Simulation summary

crystal & space group & system & theory & remark & result & observed \\
\hline
Ce2Mo3O12 & C2/c & - & HSE & - & calculated minimum direct band gap 2.87 eV; calculated electronic band gap E$_{g}$ with SOC included 2.82 eV & - \\
InZr$_{6}$Sn$_{16}$RuO$_{48}$ & P$\bar{3}$1m, trigonal & - & r²SCAN & - & enthalpy of formation -2.18 eV atom⁻¹ & - \\
Ba$_{15}$Cu$_{8}$CdW$_{8}$O$_{48}$ & P$\bar{4}$m2, tetragonal & - & r2SCAN+U & - & net magnetization 0.00 Bohr magnetons per atom & - \\
PbThI$_{6}$ & P$\bar{3}$1c, trigonal & - & r2SCAN+rVV10 & - & compression modulus 10 GPa & - \\
K$_{2}$Si$_{3}$O$_{7}$ & Cmc2$_{1}$, orthorhombic & - & r²SCAN & - & cell volume per atom 16.3 Å^3/atom & - \\
K$_{2}$Ba$_{5}$F$_{12}$ & R$\bar{3}$m, rhombohedral & - & r2SCAN+rVV10 & - & shear modulus 20 GPa; Young's modulus (Y) 54 GPa & - \\
KSbO3-type Bi$_{3}$Ru$_{3}$O$_{11}$ & - & - & r²SCAN & the magnetic order is undecided & largest site-resolved magnetic moment 0.71 μ_B; volume magnetization μ$_{0M}$ 0.04 T; magnitude of the spin polarization at the Fermi level 41 %; magnetic energy difference ΔE = E$_{other}$ − E$_{FM}$ (lowest-energy other order) -29 meV per magnetic atom & - \\
Cr5Ge3 & Cc & - & r²SCAN & - & enthalpy of formation 0.00 eV atom⁻¹ & - \\
Rb$_{3}$Al$_{11}$O$_{18}$ & Cm, monoclinic & - & HSE & - & calculated band gap 5.12 eV & - \\
Ni6GaGe2Sb & P21/c & - & r²SCAN & - & cell volume per atom 13.2 Å^3/atom & - \\
Sr$_{2}$GaPbN & P2$_{1}$/m, monoclinic & - & r2SCAN+rVV10 & - & calculated band gap 0.00 eV & - \\
Ba$_{4}$Nd$_{2}$Cu$_{5}$TaO$_{14}$ & P4/mbm, tetragonal & (101) surface & r²SCAN & - & surface energy σ 1.26 J/m² & - \\
ScMo$_{2}$N$_{4}$ & Pnnm, orthorhombic & (110) surface & r²SCAN & - & surface energy σ 1.71 J/m² & - \\
NbO(AsO$_{4}$) & P4/n, tetragonal & (001) surface & r2SCAN+rVV10 & - & surface energy σ 0.59 J/m² & - \\
Nb7Co6Au6Hg2Sn7 & Amm2 & (001) surface & RPBE & - & E$_{ads}$(O) from RPBE 2.22 eV; DFT-RPBE OOH adsorption energy 4.15 eV; O adsorption energy minus OOH adsorption energy (RPBE) -1.94 eV & - \\
lanthanum lutetium oxide & Cm, monoclinic & - & r²SCAN & - & compression modulus 146 GPa & - \\
open-framework elemental silicon (Si24) & - & - & r²SCAN & - & enthalpy of formation 0.11 eV atom⁻¹ & - \\
RuBe$_{3}$ & P6$_{3}$/mmc, hexagonal & - & r²SCAN & - & shear modulus 48 GPa; Young's modulus (Y) 132 GPa & - \\
orthorhombic strontium tin oxide & Pnma, orthorhombic & start: r²SCAN & GW (G0W0@r2SCAN) & - & calculated band gap 4.08 eV & band gap 3.9 eV (powder, 295 K, UV-Vis-NIR reflectance) \\
aluminium metaborate & C2/m, monoclinic & - & r2SCAN+rVV10 & - & crystallographic density D$_{x}$ 2.38 g/cm^3; formation energy with respect to competing phases 84 meV per atom; E$_{coh}$ 6.66 eV atom⁻¹ & - \\
Y$_{4}$GaZrS$_{4}$ & I4/m, tetragonal & (310) surface & r²SCAN & - & r2SCAN molecular adsorption energy of NH$_{3}$ -0.93 eV & - \\
Al$_{2}$Si$_{2}$O$_{7}$ & P$\bar{1}$, triclinic & fluorine on the oxygen site & the study of a defect (r2SCAN, against HSE06's band edges) & - & defect formation energy E$_{f}$ (E$_{F}$ at midgap, most favorable chemical potentials) 0.63 eV & - \\
chalcopyrite BeSiAs$_{2}$ & - & - & r²SCAN & - & ion-clamped dielectric constant (r²SCAN) 9.62 & - \\
RaGeO$_{3}$ & R$\bar{3}$m, rhombohedral & - & r²SCAN & - & enthalpy of formation -2.32 eV atom⁻¹ & - \\
niobium(II) sulfide & P4/nmm, tetragonal & (113) surface & r2SCAN+rVV10 & perhaps lowered by a distortion & surface energy σ 0.64 J/m² & - \\
Th$_{2}$CdZnAs$_{2}$N$_{2}$ & R3m, rhombohedral & - & r2SCAN+rVV10 & - & shear modulus 47 GPa; Young's modulus (Y) 121 GPa & - \\
Mg$_{2}$NiB$_{6}$ & Pbam, orthorhombic & - & HSE & - & calculated band gap 0.00 eV & - \\
MgScInSe$_{4}$ & Imma, orthorhombic & - & HSE & - & calculated band gap 1.65 eV & - \\
AuCu3-type GdSn$_{3}$ & - & - & r²SCAN & - & shear modulus 20 GPa; Young's modulus (Y) 54 GPa & - \\
Sr12IrTa7O32 & P1 & - & HSE & - & calculated electronic band gap E$_{g}$ with SOC included 1.98 eV; crystallographic density D$_{x}$ 6.30 g/cm^3; formation energy with respect to competing phases 65 meV per atom & - \\
Fe$_{2}$TaAl & I4/mmm, tetragonal & - & HSE & - & calculated minimum direct band gap 1.76 eV; calculated electronic band gap E$_{g}$ with SOC included 1.44 eV & - \\
ordered SrTe$_{0.5}$S$_{0.5}$ & R$\bar{3}$m, rhombohedral & (10$\bar{1}$4) surface & r²SCAN & - & ionization potential 4.39 eV & - \\